We ran PBEsol on ScInAl2N4 in P3m1 (at 4.5 GPa) and found that its lowest zone-center optical phonon frequency (negative if imaginary) is 71.06 cm-1, its direction-averaged optical dielectric constant is 5.905 and its zero-frequency electronic refractive index (directional average) is 2.430.

We ran SevenNet-0 (machine-learned potential) on InNO4 in P3221 (-2% uniaxial strain along [11-20]) and found that its average volume per atom is 11.0 Å3/atom.

In the lab, GaN (P63mc) at ambient pressure shows a band gap of 3.34 eV. We ran HSE06 on orthorhombic gallium mononitride in Fmm2 (at 1.5 GPa) and found that its calculated smallest valence-to-conduction band gap at the same k-point is 2.776 eV.

When tetragonal W$_2$CoNi in P4/mmm is calculated with PBE (remark: not the ground state; doubtful), the average electron speed at the Fermi level is 2.833 10⁵ m/s.